formula, space group, case, theory, result, observed
Zr2N2Se, P63/mmc, "(10-11) surface, 12.2 Å film", LDA, electron affinity 4.92 eV, -
orthorhombic PtHfSi, "Pnma, orthorhombic", "As incorporated on the Si sublattice, 1 out of 8", r²SCAN+SOC, theoretical highest occupied to lowest unoccupied eigenvalue gap 0.000 eV, -
monoclinic SnRuCe(001) surface, "C2/m, monoclinic", 14.4 Å thick, r²SCAN, electron work function 4.13 eV, -
wolframite-type zinc molybdate, -, "H incorporated on the O sublattice (2-fold site), 1 out of 16", GW (G0W0@r²SCAN), theoretical largest energy gap near the Fermi level 2.446 eV; theoretical highest occupied to lowest unoccupied eigenvalue gap 2.446 eV, "ZnMoO4 (P2/c): optical gap = 3.17 eV (at an unstated temperature, by optical absorption, on a powder of microcrystals)"
orthorhombic HfLi₂Cs₂Se₄, "C222, orthorhombic", -, r²SCAN, unit cell dimension a 6.368 Å; cell parameter along the b axis 14.31 Å; lattice constant c 6.351 Å, -
Fe13CoIr2, P4/mmm, -, r²SCAN, longitudinal sound speed in the polycrystalline material 5.712 km s⁻¹; polycrystalline transverse sound velocity 3.044 km s⁻¹; θD^el 440.7 K, -
tetragonal Ir₄Y₂GeSi₃, "P-4m2, tetragonal", "neutral interstitial B, 30-atom supercell", r²SCAN, N(E) within ~0.4 eV of EF 0.364 states/eV per atom, -
orthorhombic AlGaSb₂, "C222, orthorhombic", "neutral Ga on the Al site (site 2 of 2), 24-atom supercell", r²SCAN, mean outward NN displacement Δr around the defect -0.009 Å; maximum host-atom displacement 0.010 Å, -
orthorhombic AlCo₂, "Cmmm, orthorhombic", -, OFR2, magnetic moment per atom 0.76 μB/atom, -
MgZn2-type EuMg₂(10-10) surface, -, 10.8 Å thick, r²SCAN, theoretical band gap Eg 0.00 eV, -
rhombohedral NbZr₃N₄(11-20) surface, "R-3m, rhombohedral", 4.8 Å thick, optB88-vdW, N(E) within ~0.2 eV of EF 0.673 states/eV per atom, -
trigonal Mo₃W₂Nb₄(11-20) surface, "P-3m1, trigonal", 6.8 Å thick, HISS, electron work function 4.79 eV, -